First-principles data

SnGeSe2 (space group P21/c), temperature: 600, bands: hse06, carriers: electrons, doping: 19 by strained cells' levels (r2SCAN, without spin-orbit coupling) → electron deformation potential 3.6 eV
Mg2ZnV2O8 (space group I-4) by DFT-HSE06 → net magnetic moment μ 0.0 μB/atom
HfZr2O6 (space group Imma) by DFT-r2SCAN → compression modulus 188 GPa
Si7C (space group P-43m) by DFT-r2SCAN → cell volume per atom 17 A^3/atom
SrCu9Zn4 (space group I4/mcm) by DFT-r2SCAN → r2SCAN resistivity of a square wire of width 8 nm at 300 K 18.0 μΩ-cm
Pb4PdS4 (space group R3m) by rev-vdW-DF2 → cell volume per atom 26 A^3/atom
ZnGe5P2 (space group P-4m2) by DFT-r2SCAN → density ρ 4.76 g/cc, cohesive energy of the solid 3.56 eV atom⁻¹, density of states at the Fermi level 0.005 per eV per atom
Hg2PoSe (space group Pmmn) by r2SCAN+rVV10 → cell volume per atom 32 A^3/atom
Sc4MgPdAu9 (space group I4) by DFT-r2SCAN → cell volume per atom 18 A^3/atom
CsRbCdSiSe4 (space group C2/c) by r2SCAN+rVV10 → elastic shear modulus 9 GPa, elastic modulus 23 GPa
HgS (space group P3121) by DFT-HSE06 → cell volume per atom 27 A^3/atom; vs experiment: volume 23.55 Å³/atom (diffraction)
SrBi6S4 (space group R-3m) by DFT-r2SCAN → formation energy per atom -0.6 eV atom⁻¹
CaW4C4 (space group I4/m), spin-orbit: if heavy by Ziman's formula (on r2SCAN's electron-phonon coupling, with PBEsol's spin-orbit correction) → (1/ρ)(dρ/dT) of the phonon-limited resistivity at 300 K in r2SCAN with any SOC correction 0.391 % per K
FeSbO4 (space group I41md) by DFT-HSE06 → highest magnetic moment on any atom 4.04 Bohr magnetons, Js 0.00 T, energy of the lowest non-ferromagnetic order relative to the ferromagnetic state -94 meV per magnetic atom
Tl2SnTeS2 (space group Cmcm), (010) surface plane by r2SCAN+rVV10 → ionization potential (IP) 5.4 eV
BiPO4 (space group P21/c), temperature: 300 by Boltzmann equation in PET-MAD, on a structure that the potential relaxed and DFT didn't → relative coherence contribution to the lattice thermal conductivity at 300 K (BTE, machine-learned potential) 35.73 %, MLIP-BTE ratio of four-phonon to total scattering for heat-conducting modes at T = 300 K 11.9 %, phonon MFP at 50% of cumulative κL at 300 K from the Boltzmann transport equation with an MLIP 1.8 nm, κL along a at 300 K (MLIP, BTE) 1.21 W m⁻¹ K⁻¹, κL along b at 300 K (BTE, MLIP) 1.29 W m⁻¹ K⁻¹, MLIP-based BTE lattice thermal conductivity along c at 300 K 1.51 W m⁻¹ K⁻¹
W3N (space group R-3c), (11-26) surface by DFT-r2SCAN → specific surface energy 2.8 J/m²
CaRe2O8 (space group P-3) by G0W0 with spin-orbit coupling → computed energy gap 7.3 eV
Li2LaScMg2Sb4 (space group P-3m1), temperature: 300, bands: hse06, doping: 20 by Boltzmann transport at a constant relaxation time (r2SCAN's bands fitted to HSE06's, with spin-orbit coupling) → Seebeck coefficient at 300 K and an electron concentration of 10²⁰ cm⁻³ in the constant relaxation time approximation -186 μV/K, n-type conductivity mass at 300 K and a doping level of 10²⁰ cm⁻³ 0.52 mₑ, Nv*K* for electrons (n = 10²⁰ cm⁻³, T = 300 K) 7.4, maximum n-type power factor at 300 K (τ = 10 fs) 20.2 μW/(cm K²), (S²σ)_max for electron doping along the highest-PF axis (CRTA, τ = 10 fs, T = 300 K) 30.4 μW/(cm K²), thermoelectric power factor (PF) anisotropy ratio, best/worst axis, with electron doping optimized for the best axis (T = 300 K) 591.8
gamma-FeO(OH) (space group Cmc21), start: r²SCAN by spin-polarised G₀W₀@r2SCAN (with PBEsol+U's spin-orbit coupling added) → r2SCAN+G0W0 band gap with SOC 2.43 eV, exchange splitting of the conduction band edge from G0W0 on top of r2SCAN including spin-orbit coupling 0.00 eV, spin-orbit-corrected offset of the lowest empty d level above EC in single-shot GW starting from r2SCAN 0.00 eV
Sc2AlSi2 (space group P4/mbm) by DFT-r2SCAN → density ρ 3.32 g/cc, formation energy with respect to competing phases -25 meV per atom, cohesive energy of the solid 4.93 eV atom⁻¹, density of states at the Fermi level 0.31 per eV per atom
NaBeAs (space group P63/mmc), temperature: 300 by Boltzmann equation in PET-MAD, on a structure that the potential relaxed and DFT didn't → relative coherence contribution to the lattice thermal conductivity at 300 K (BTE, machine-learned potential) 0.40 %, MLIP-BTE ratio of four-phonon to total scattering for heat-conducting modes at T = 300 K 28.4 %, phonon MFP at 50% of cumulative κL at 300 K from the Boltzmann transport equation with an MLIP 34.6 nm, κL along a at 300 K (MLIP, BTE) 18.13 W m⁻¹ K⁻¹, κL along b at 300 K (BTE, MLIP) 18.13 W m⁻¹ K⁻¹, MLIP-based BTE lattice thermal conductivity along c at 300 K 3.42 W m⁻¹ K⁻¹
TlBiSe2 (space group P-3m1) by r2SCAN+rVV10 → formation energy per atom -0.5 eV atom⁻¹
Cs2CdGeTe4 (space group Fddd) by r2SCAN+rVV10 → compression modulus 13 GPa
Sn2WSe2 (space group P63/mmc) by DFT-r2SCAN → Ep,mid/Ep,max of the three principal plasma energies 1, solar absorptance of a flat surface 41 %, T_vis (daylight, 10 nm thick film) 34 %, quasi-static Q_LSPR (−ε1/ε2) at 633 nm 0.19, reflectivity R(λ = 633 nm) 59 %, reflectivity difference ΔR between polarisations at λ = 633 nm 27 points
AlSi8As (space group Pmn21) by r2SCAN+rVV10 → net magnetic moment μ 0.0 μB/atom
Rb3LiF4 (space group R-3c) by DFT-r2SCAN → formation energy per atom -2.9 eV atom⁻¹
Ti3NbC2N2 (space group P4/mmm), spin-orbit: if heavy by DFT-r2SCAN → logarithmic average phonon frequency ω_log 32.1 meV, clean-limit London penetration depth (r2SCAN, with any spin-orbit correction) 40 nm, ξ_clean (r²SCAN, incl. spin-orbit coupling correction, if any) 66 nm, superconducting gap variation across the Fermi surface (r2SCAN, SOC-corrected where applicable) 46 %, r2SCAN λ⟨ω²⟩ with spin-orbit correction where applied 1247 meV²
Mg4HfN4 (space group R-3m) by DFT-r2SCAN → net magnetic moment μ 0.0 μB/atom
CoRuPS (space group Pmn21) by DFT-r2SCAN → formation energy per atom -0.4 eV atom⁻¹
CsNiO2 (space group Pbca) by r2SCAN+U → formation energy per atom -1.2 eV atom⁻¹
TeSeO4 (space group Pnma) by DFT-HSE06 → net magnetic moment μ 0.0 μB/atom